Q: What does PBEsol give for the (110) face of Au<sub>3</sub>Mg<sub>2</sub>Ti (P4/mmm) (4.5-Å-thick slab)?
A: The workfunction is 4.02 eV.

Q: What does r2SCAN+SOC give for C<sub>i</sub><sup>0</sup> in AgAuZr<sub>2</sub> (P4mm) (supercell of 32 atoms)?
A: The electronic density of states near the Fermi level (within about 0.4 eV) is 0.535 states/eV per atom.

Task: estimate the PBEsol+DMFT result for the (100) face of Pd<sub>5</sub>Se (C2/m) (7.7-Å-thick slab).
Answer: calculated band gap 0.00 eV

Task: estimate the HSE06 result for the (100) face of BaNiP<sub>2</sub>V (I-4m2) (7.7-Å-thick slab) (remark: doubtful).
Answer: E<sub>vac</sub> − E<sub>CBM</sub> 3.46 eV

Q: What does PBEsol+DMFT give for W2Cr2CN3 (P-6m2)?
A: The maximum long-time d-shell magnetic moment in the paramagnetic phase is 0.308 μB and the maximum instantaneous local moment of a d shell is 1.927 μB.

Task: estimate the HSE06 result for the (101) face of Fe<sub>8</sub>N (I4/mmm) (16.5-Å-thick slab).
Answer: electronic density of states near the Fermi level (within about 0.2 eV) 0.349 states/eV per atom, spin polarisation in the vicinity of the Fermi level -35.63 % and maximum spin magnetic moment on a single atom 3.183 μB

Q: What does PBEsol give for B<sub>i</sub><sup>0</sup> in AlV<sub>2</sub> (I4/mmm) (supercell of 27 atoms)?
A: The electronic density of states near the Fermi level (within about 0.4 eV) is 0.875 states/eV per atom.

Q: What does HSE06 give for orthorhombic ZnGeN2 (Pna21)?
A: The lattice parameter a is 5.452 Å, the lattice parameter b is 6.437 Å, the c lattice constant is 5.187 Å, the mass per unit volume is 6.057 g/cm³, the average nearest-neighbor distance ⟨d<sub>NN</sub>⟩ is 1.896 Å and the mean separation ⟨d⟩ between zinc and its 4 closest neighbors is 2.050 Å.
As measured, ZnGeN2 (Pna21) has a = 5.467, b = 6.446, c = 5.191 Å (powder XRD, on the paper's own axes).

Q: What does r2SCAN give for L12 CrNi<sub>3</sub>?
A: The electronic density of states near the Fermi level (within about 0.4 eV) is 1.177 states/eV per atom, the spin polarisation in the vicinity of the Fermi level is 64.89 % and the maximum spin magnetic moment on a single atom is 2.792 μB.

Task: estimate the HSE06 result for the (10-10) face of AuBi<sub>2</sub>Sb (R-3m) (7.4-Å-thick slab) (remark: doubtful: it includes the strain energy of another functional's geometry).
Answer: surface formation energy 0.30 J/m^2

Q: What does PBEsol give for a (100) surface slab of CdCe<sub>2</sub>Pd<sub>2</sub> (≈12-Å-thick layer)?
A: The total magnetic moment per atom is 0.28 μ_B/atom.

Q: What does HSE06 give for Ag<sub>Hg</sub> in BeHgS<sub>2</sub> (P-4m2) (1 of 8 replaced)?
A: The calculated maximum bandgap in the neighbourhood of the Fermi energy is 1.979 eV and the calculated highest occupied to lowest unoccupied eigenvalue gap is 0.000 eV.

Task: estimate the HSE06 result for Al<sub>Pb</sub> in NbO<sub>6</sub>Pb<sub>2</sub>Ti (Fm-3m) (1 of 8 replaced).
Answer: electronic density of states near the Fermi level (within about 0.4 eV) 0.180 states/eV per atom

Task: estimate the HSE06 result for a (110) surface slab of ordered MgZr<sub>0.5</sub>Ti<sub>0.5</sub> (thickness ≈ 8 Å, Ag substituted for the outermost Mg) (remark: doubtful: the cells may be in different spin or electronic states, so their differences needn't come from the stated change).
Answer: electronic density of states near the Fermi level (within about 0.2 eV) 0.589 states/eV per atom

Q: What does HSE06 give for CuPt<sub>2</sub>Ru<sub>5</sub>Zn<sub>2</sub> (C2)?
A: The heat of formation is 0.10 eV atom⁻¹.

Q: What does PBEsol+SOC give for CeGa<sub>2</sub>LuO<sub>6</sub> (R32)?
A: The electronic density of states near the Fermi level (within about 0.4 eV) is 0.681 states/eV per atom, the maximum spin magnetic moment on a single atom is 0.901 μB and the maximum absolute local orbital moment is 0.958 μB.

Task: estimate the PBEsol result for FrK2As (Fm-3m).
Answer: shear modulus (VRH average) 7.32 GPa, Hill-averaged Young's modulus 18.95 GPa, C<sub>11</sub> 24.19 GPa, C<sub>12</sub> 10.96 GPa and C<sub>44</sub> 7.83 GPa

Q: What does LAK give for Ru<sub>Rh</sub> in BiRhSe (P2<sub>1</sub>3) (1 of 8 replaced) (remark: doubtful: it includes the strain energy of another functional's geometry)?
A: The substitution energy is 1.08 eV.

Task: estimate the vdW-DF2 result for a (11-20) surface slab of NiSi<sub>2</sub>Sr (approximately 10 Å thick, indexed in the ordered unit cell, with Pd on the outermost Ni sites) (remark: doubtful).
Answer: electronic density of states near the Fermi level (within about 0.2 eV) 0.386 states/eV per atom

Task: estimate the BEEF-vdW result for Sr2Ag2TeSBr2 (Imma).
Answer: calculated band gap 1.02 eV

Q: What does HLE16 give for wurtzite cadmium telluride (P6<sub>3</sub>mc)?
A: The calculated maximum bandgap in the neighbourhood of the Fermi energy is 1.569 eV and the calculated highest occupied to lowest unoccupied eigenvalue gap is 1.569 eV.
When CdTe (P63mc) is measured, the band gap is 1.47 eV (film, UV-Vis absorption).

Task: estimate the PBEsol result for Al<sub>8</sub>Ir<sub>5</sub>Pt<sub>2</sub>Rh (Fmmm).
Answer: electronic density of states near the Fermi level (within about 0.4 eV) 0.249 states/eV per atom, maximum zone-centre phonon frequency ω<sub>max</sub> of the modelled cell 342.2 1/cm and formation energy referenced to the Pmmm phases of Rh<sub>3</sub>PtAl<sub>4</sub> and Ir<sub>3</sub>PtAl<sub>4</sub> 0.611 meV per atom

Q: What does HSE06 give for Ge5S2Se2Te (R3m)?
A: The lattice parameter a is 3.916 Å, the c lattice constant is 52.28 Å, the mass per unit volume is 5.114 g/cm³, the average nearest-neighbor distance ⟨d<sub>NN</sub>⟩ is 2.625 Å and the minimum atomic pair distance r<sub>min</sub> is 2.547 Å.

Q: What does LDA give for Sb<sub>In</sub><sup>0</sup> (site 7 of 8) in ordered InP<sub>0.875</sub>Sb<sub>0.125</sub> (R3m) (pure-element reservoirs, 48-atom supercell) (remark: doubtful: it includes the strain energy of another functional's geometry)?
A: The E<sub>form</sub> is 1.39 eV.

Q: What does PBEsol give for RuTiV<sub>2</sub> (F-43m)?
A: The softest optical mode frequency at q = 0 (negative if unstable) is 221.6 1/cm.

Task: estimate the HSEsol result for NaO<sub>2</sub>Tl (P6<sub>3</sub>/mmc).
Answer: calculated maximum bandgap in the neighbourhood of the Fermi energy 1.716 eV and calculated highest occupied to lowest unoccupied eigenvalue gap 1.716 eV

Task: estimate the r2SCAN+rVV10+SOC result for the (11-20) face of ordered Ca<sub>2</sub>NBr<sub>0.5</sub>I<sub>0.5</sub> (R-3m) (7.4-Å-thick slab).
Answer: E<sub>vac</sub> − E<sub>CBM</sub> 1.84 eV

Q: What does vdW-DF-cx give for the (101) surface of La2SbO2 (I4/mmm) (3.8 Å film) (remark: doubtful: it includes the strain energy of another functional's geometry)?
A: The surface formation energy is 1.00 J/m^2.

Q: What does r2SCAN+D3(BJ)-ATM give for a freestanding sheet of CaClO (C2/m) (thickness of 2 layers) (remark: doubtful)?
A: The effective mass of electrons is 0.85 m0.

Q: What does HSE06 give for NiAg2CuO4 (P2/m)?
A: The electronic density of states near the Fermi level (within about 0.4 eV) is 0.008 states/eV per atom and the maximum spin magnetic moment on a single atom is 0.742 μB.

Q: What does r2SCAN+SOC give for Ag<sub>8</sub>Ba<sub>3</sub>Ga<sub>3</sub> (P-1)?
A: The electronic density of states near the Fermi level (within about 0.4 eV) is 0.475 states/eV per atom.

Q: What does HSE06 give for the (100) surface of Na5HCl4 (I4/mmm) (7.8 Å film)?
A: The ionization energy is 5.93 eV.